ZnGeN2 (zinc germanium dinitride) (#156), +2.4% uniaxial strain along [11-20] / GGA-PBEsol (remark: doubtful: the gap is so narrow that the bands may be crossed or inverted) / calculated band gap: 0.04 eV [observed: unstrained ZnGeN2 (orthorhombic, Pna21): band gap = 3.3 eV (direct)]
vacancy-ordered double perovskite cesium hexaiodotellurate(IV), +1.2% shear strain between [110] and [001] / PBE0@PBE / calculated band gap: 2.42 eV [observed: unstrained Cs2TeI6 (Fm-3m): optical gap = 1.59 eV (UV-vis reflectance)]
MoSbF (P-6m2), on the lattice of MoAsF / PBE+D3(BJ) / calculated band gap: 0.00 eV
ordered GeS0.25Se0.75 (#6) / HSE / calculated band gap: 1.32 eV [observed: GeS0.25Se0.75 (alloy, Pnma): band gap = 1.27 eV (nanostructure, diffuse reflectance)]
ordered Si0.625Ge0.375 (#215), -2.25% uniaxial strain along [110], other dimensions held / r²SCAN / calculated band gap: 0.49 eV
B1 barium monosulfide, at 3 GPa / HSE / calculated band gap: 3.07 eV [observed: BaS (NaCl structure, Fm-3m) at ambient pressure: band gap = 3.81 eV (2 K, indirect, X-Gamma)]
ordered In0.5Al0.5As0.5P0.5 (#25) / r²SCAN / calculated band gap: 1.49 eV
LaScO3 (I4/mcm) / HSE / calculated band gap: 4.70 eV [observed: LaScO3 (Pnma): band gap = 6.0 eV (onset of optical conductivity)]
ScTaO4 (scandium orthotantalate) (#115) / AM05 / calculated band gap: 2.46 eV
Ag3Cu3N2 (#115), +1.5% uniaxial strain along [110] / HSE06+D3(BJ) / calculated band gap: 1.30 eV
ordered AlAs0.5P0.5 (#156), -1.5% biaxial strain in the (10-10) plane / GW (G₀W₀@PBE) / calculated band gap: 2.15 eV
Cd2S6SeZn5 (#160) / DFT-LDA / calculated band gap: 0.63 eV
FeSe (Cmme), at 4 GPa / DFT-LDA / calculated band gap: 0.00 eV
Al3CoIr2 (#12), +2.4% uniaxial strain along [010] / GGA-PBE / calculated band gap: 0.00 eV
GeSi5 (#12), +2% uniaxial strain along [010], other dimensions held / HSE / calculated band gap: 1.03 eV
Fe2CoPd (P4/mmm), -0.5% biaxial strain in the (001) plane / GGA-PBEsol / calculated band gap: 0.00 eV
Ni2PdPt (#139) / DFT-LDA / calculated band gap: 0.00 eV
NaH6TeO6F (R3) / HSE06@PBE / calculated band gap: 5.48 eV
GeN2OSi (#8), -1.5% biaxial strain in the (001) plane / GGA-PBE / calculated band gap: 3.59 eV
ZnHgI4 (P-4m2), -0.8% uniaxial strain along [100] / HSE06@PBE / calculated band gap: 2.48 eV
AsIn3Sb2 (#156) / HSEsol / calculated band gap: 0.00 eV
tetragonal zirconium(IV) oxide / GW (G₀W₀@LDA) / calculated band gap: 5.78 eV [observed: band gap = 5.8 eV (tetragonal)]
Co4Ni2Rh (#160), +3% biaxial strain in the (0001) plane, other dimensions held / GGA-PBE / calculated band gap: 0.00 eV
BaO6PbZr2 (#123) / r²SCAN / calculated band gap: 3.80 eV